Calculated properties

crystal, space group, case, method, remark, result, observed
antimony, I4/mmm, -, r2SCAN meta-GGA, doubtful: it relaxed to a cell whose proportions differ from the given one's by over 8%, volume 27.8 Å³ per atom, Sb (R-3m): volume = 30.14 Å³/atom (diffraction)
Ca2Li3, P-3m1, -, PET-MAD-S 1.6 (machine-learned potential), -, elastic constant C44 14.53 GPa; Poisson's ratio (Hill average) 0.240; longitudinal speed of sound in a polycrystal 4.817 km/s; transverse speed of sound in a polycrystal 2.817 km/s; elastic Debye temperature 296.6 K, -
CsPbSb, P3m1, -, HSE06 hybrid DFT, -, volume 43.5 Å³ per atom, -
double perovskite Ba2ScTaO6, Fm-3m, -, DFT-LDA, -, calculated band gap 3.11 eV, "band gap = 4.66 eV (powder, diffuse reflectance)"
PdSi2, Fm-3m, same cell size and shape as PdAl2, WC, -, density of states within about 0.2 eV of the Fermi level 0.336 states/eV per atom; mean Fermi velocity 8.028 10⁵ m/s, -
Na3LiB2F10, C2/m, -, DFT (PBEsol), -, mean electron effective mass 0.66 electron masses, -
Ag4NiAu, P4/mmm, same cell size and shape as Rh4NiAu, r2SCAN meta-GGA, -, lowest optical phonon at the zone centre (negative if imaginary) 70.94 cm⁻¹, -
InSnSb, P3m1, +0.75% uniaxial deformation along [0001], r2SCAN meta-GGA, without LO-TO splitting, highest zone-center phonon frequency 126 cm⁻¹, -
ordered TaSi0.5Ge1.5, Cm, -, PET-OMAD-S (machine-learned potential), -, volume 15.5 Å³ per atom, -
Hg3MgS2Se2, Cmm2, -, B1WC, -, calculated smallest direct gap 0.975 eV, -
Ti2Ge3C5, R3m, -, PBEsol+DMFT, -, largest lasting moment of a d shell in the paramagnet 0.018 μB; largest instantaneous moment of a d shell 1.467 μB, -
Sc2NbB6, P6/mmm, -, DFT (PBEsol), without LO-TO splitting, highest zone-center phonon frequency 838 cm⁻¹, -
MnZn3Se4, P-43m, -, MACE-MPA-0 (machine-learned potential), -, shear modulus (Hill average) 16.82 GPa; Young's modulus (Hill average) 41.68 GPa; elastic constant C11 45.55 GPa; elastic constant C12 17.10 GPa; elastic constant C44 18.82 GPa; highest zone-centre vibration of the computed cell 206.2 cm⁻¹, -
BeCd4S5, I-4m2, -, PBEsol+U, -, mean electron effective mass 0.16 electron masses, -
ordered Cs0.5Rb1.5Se, P-4m2, -, SevenNet-l3i5+D3(BJ) (machine-learned potential), -, elastic constant C44 4.26 GPa; Poisson's ratio (Hill average) 0.336; longitudinal speed of sound in a polycrystal 2.522 km/s; transverse speed of sound in a polycrystal 1.253 km/s; elastic Debye temperature 118.4 K, -
La2NiSi3, Pmm2, same cell size and shape as Sr2NiSi3, MS-PBEl, -, density of states within about 0.2 eV of the Fermi level 0.620 states/eV per atom, -